Computed values

With an estimate of Ce³⁺'s light (PBEsol ΔSCF and a learned potential's force constants), we obtain for TlCaI₃ (space group #62) an estimated Ce³⁺ Stokes shift of 0.24 eV and a predicted full width at half maximum of each of the two Ce³⁺ emission sub-bands at 300 K of 188 meV.